Computed values

| compound | space group | case | functional | remark | cell volume per atom [Å3/atom] | experimental value |
|---|---|---|---|---|---|---|
| SnHfO4 | #65 | - | r2SCAN meta-GGA | - | 12.3 | - |
| PbBaCl4 | #123 | - | SevenNet-0 (machine-learned potential) | - | 31.9 | - |
| MoP | P-6m2 | -3% biaxial strain in the (11-20) plane | DFT-LDA | - | 13.5 | unstrained MoP (P-6m2): volume = 14.35 Å³/atom (diffraction) |
| ordered Al3Mo0.5W0.5Co2 | #139 | - | HSE06 hybrid DFT | doubtful | 12.7 | - |